DFT results

Within HSE03, α-quartz SiO2 (P3_221) is found to have a theoretical minimum direct band gap of 7.740 eV. As measured, SiO2 (P42/mnm) has an optical gap of 8.75 eV (single crystal, 290 K, optical absorption threshold).

CaGaSnH (P3m1) was studied in PBE+D3 (remark: without LO-TO splitting), where its highest Γ-point phonon frequency equals 1269 1/cm.

Within HSEsol, Y2SiGeO7 (Cm) is found to have a theoretical minimum direct band gap of 6.160 eV.

Within PBE+D3(BJ), InGaSe2 (P-6m2) is found to have a hole effective mass m_h* harmonically averaged over directions of 0.155 m0.

Ge4S2SeTe (Pmmm) was studied in DFT-PBE, where its ΔH_f equals -0.12 eV per atom.

Within PET-OMat-S+D3(BJ) (machine-learned potential), scandium indium aluminum nitride (ScInAl2N4) (P4/mmm) is found to have a Voigt–Reuss–Hill shear modulus of 147.1 GPa, a Young's modulus (Voigt–Reuss–Hill average) of 357.4 GPa, an elastic stiffness coefficient c11 of 432.8 GPa, an elastic stiffness coefficient c12 of 59.71 GPa, an elastic stiffness coefficient c13 of 136.5 GPa and an elastic stiffness coefficient c33 of 347.6 GPa.

WSeO6 (P4mm) (on the lattice of WMoO6) was studied in DFT (LDA), where its theoretical band gap E_g equals 0.00 eV.

Within PET-MAD-S 1.6 (machine-learned potential), lithium bismuth telluride (LiBiTe2) (R3m) is found to have a lowest Γ-point phonon frequency excluding acoustic modes (imaginary reported as negative) of 37.12 1/cm.

A sheet of InGaS2 (-2% biaxial strain in its plane) was studied in WC, where its electron band mass equals 0.22 m0.

TaNb2AsO10 (Pm) was studied in DFT-PBEsol, where its cell volume per atom equals 13.2 Å³/atom.

Within MACE-MPA-0 (machine-learned potential), potassium sodium selenide (KNaSe) (F-43m) is found to have a ΔH_f of -1.05 eV per atom.

MnCdGeO4 (Imma) was studied in MACE-MPA-0 (machine-learned potential), where its cell volume per atom equals 12.7 Å³/atom.